First-principles data

CdSnO2 (No. 123) was studied in DFT-LDA, where its average DOS within approximately ±0.2 eV of the Fermi level equals 0.138 states/eV per atom.
Within DFT (PBEsol), GaCrP (P-62m) is found to have a formation enthalpy of -0.1 eV per atom.
Al3As2Sb (P3m1) (+1% biaxial strain in the (0001) plane, other dimensions held) was studied in r2SCAN meta-GGA, where its wavenumber of the lowest-lying optical phonon at the Brillouin zone centre (negative if imaginary) equals 40.34 cm⁻¹.
Cu3AsP2Cl2 (No. 42) was studied in DFT (PBE), where its formation enthalpy equals -0.1 eV per atom.
Within DFT (PBEsol), ScLuO3 (No. 167) is found to have a mass per unit volume of 6.735 g/cc, a mean NN distance of 2.011 Å, an a-axis lattice constant of 5.631 Å, a unit-cell parameter c of 14.44 Å and an average nearest-neighbor distance at the 3-coordinate Sc site of 1.965 Å.
Within HSE06 hybrid DFT, Al3GaAs4 (P-43m) (+4.5% biaxial strain in the (111) plane, other dimensions held) (remark: doubtful: it includes the strain energy of another functional's geometry) is found to have an elastic strain energy of 76.73 meV per atom.
Within PBE+U, Bi3CoO6 (No. 1) is found to have a largest atomic spin magnetic moment of 2.670 μ_B.
VNiCu (Imm2) (-3% uniaxial strain along [001]) was studied in vdW-DF-cx (remark: doubtful: the k-mesh, or the interpolation on it, may be too coarse), where its density of states at the Fermi level equals 0.667 states/eV per atom.
Within DFT (PBE), Pr3CrB5C2 (Cmcm) is found to have an a-axis lattice constant of 3.441 Å, a b of 16.04 Å and a unit-cell parameter c of 10.44 Å.
AlB2N3 (Amm2) (at 3 GPa) was studied in DFT-LDA, where its computed lowest direct bandgap equals 3.149 eV.
As measured, unstrained ScPdSb (F-43m) has a band gap of 0.23 eV. half-Heusler ScPdSb (F-43m) (+2.25% biaxial strain in the (110) plane, other dimensions held) was studied in HSEsol, where its computed bandgap energy equals 0.4 eV.
NaSbBr2Cl2 (No. 6) (+1% isotropic strain within the (100) plane) was studied in PBE+D3(BJ), where its first-shell Cl bond distance (max.) equals 2.922 Å and its perpendicular strain ε_⊥ along the (100) normal equals -0.933 %.